DFT results

Cu2IrAg [P4/mmm] by HSE06 -> DOS within ~0.2 eV of EF 0.441 states/eV per atom
HgZnS2 [Pmc21] by SCAN0 -> theoretical smallest direct gap 2.435 eV
tetragonal La3AuCu2 [P4/mmm] by vdW-DF2 -> volume 28 Å3/atom
orthorhombic zirconium germanate [Cmmm] by GAM -> hole effective mass (harmonic mean over directions) 1.885 m0, VRH shear modulus G 98.54 GPa, VRH Young's modulus 250.8 GPa, Voigt-Reuss-Hill Poisson ratio ν_VRH 0.273, isotropic aggregate VP 7.599 km s⁻¹
RuCoNiAl3 [P4mm] by LDA -> ΔEf -0.7 eV per atom
Ag2CdI4 [P-42m] by TM -> ΔEf -0.5 eV per atom
rhombohedral aluminum [R-3m] by r2SCAN+SOC -> DOS within ~0.4 eV of EF 0.209 states/eV per atom
Mg3ZnSn2O8 [R-3m] by PBEsol -> min. optical phonon freq. at Γ (imag. as negative) 141.2 1/cm
rhombohedral CaPdAuGa [R3m] by N12-SX -> DOS within ~0.2 eV of EF 0.362 states/eV per atom, mean carrier speed at the Fermi energy 9.452 10⁵ m/s
tetragonal SrCuSeF [P4/nmm], +1% strain applied along the [110] axis by r2SCAN (remark: without LO-TO splitting) -> highest-frequency Γ mode without LO–TO splitting 307 1/cm
rhombohedral YTlTe2 [R-3m] by PBEsol (remark: doubtful) -> direction-averaged optical dielectric constant 10.72, isotropically averaged refractive index n(λ → ∞) 3.275
trigonal ordered Mg1.5Zn0.5IrSi [P3m1] by r2SCAN -> ρph(300 K) in the ab plane 6.473 uOhm cm, electron-phonon interaction constant lambda 0.245, electron mean free path at 300 K 21.07 nm
β-Ga2Se3 [Cc], +1.5% biaxial strain in the (010) plane by GLLB-SC -> theoretical E_gap 2.2 eV; vs observed: unstrained Ga2Se3 (β, Cc): band gap 1.96 eV (300 K, indirect, electroabsorption)
rhombohedral La2Ir3Ga [R-3m] by HSE06 -> DOS within ~0.2 eV of EF 0.311 states/eV per atom
Sr3SeTe2 [P-3m1] by PET-OMAD-S (machine-learned potential) (remark: without LO-TO splitting) -> highest-frequency Γ mode without LO–TO splitting 164 1/cm
monoclinic PtCu2Al2 [Cm] by r2SCAN -> resistivity ρ at 300 K 11 uOhm cm
orthorhombic AlGa2N3 [Imm2] by GLLB-SC -> theoretical E_gap 4.0 eV; vs observed: AlGa2N3 (alloy, P63mc): band gap 4.09 eV (film, photoluminescence peak)
monoclinic ordered GeS0.25Se0.5Te0.25 [P2/m] by SevenNet-0 (machine-learned potential) -> ΔEf -0.1 eV per atom
rhombohedral RbLaIn2Cl6 [R3], biaxially strained by +0.8% in the (10-10) plane by r2SCANh -> theoretical E_gap 4.5 eV
tetragonal Hf4CN [I-4m2] by r2SCAN+SOC -> ΔEf -1.0 eV per atom
Al5As4Sb [Imm2] by r2SCAN+D3(BJ) -> volume 24 Å3/atom
hexagonal TiSTe [P-6m2], under an applied pressure of 1.5 GPa by r2SCAN+D3(BJ) -> ΔV/V -3.842 %
monoclinic ordered Cd0.5Zn0.5Se0.5Te0.5 [Cc] by PET-OMAD-S (machine-learned potential) -> min. optical phonon freq. at Γ (imag. as negative) 42.47 1/cm
trigonal ordered MgS0.5Te0.5 [P3m1], under an applied pressure of 2 GPa by PBEsol (remark: doubtful: two programs disagree under PBEsol) -> c-axis κ_lat at 300 K 5.352 W/(m·K)
trigonal Mg3CdZn2S6 [P3m1] by PBEsol -> ΔEf -1.1 eV per atom
cubic TiOsIrAl [F-43m] by PBEsol on HSE06 bands + SOC -> 300 K electron mobility averaged over x, y and z 322.0 cm²/Vs
tetragonal CdFeSn [P4/nmm] by optB86b-vdW -> magnetic moment 0.0 μB per atom
cubic Ca3GaO [Pm-3m], biaxially strained by -0.8% in the (001) plane by r2SCAN+rVV10 -> DOS within ~0.2 eV of EF 0.654 states/eV per atom
sellaite (magnesium fluoride) by PET-OMat-S (machine-learned potential) -> volume 11 Å3/atom; vs observed: volume 10.87 Å³/atom (diffraction)
triclinic NaMgBO3 [P-1] by PBEsol (remark: without LO-TO splitting) -> highest-frequency Γ mode without LO–TO splitting 1279 1/cm
HP1-SiS2 [P21/c], at 8 GPa by LDA -> theoretical E_gap 1.7 eV
hexagonal barium zinc oxysulfide [P63mc] by HSE06 -> theoretical smallest direct gap 3.597 eV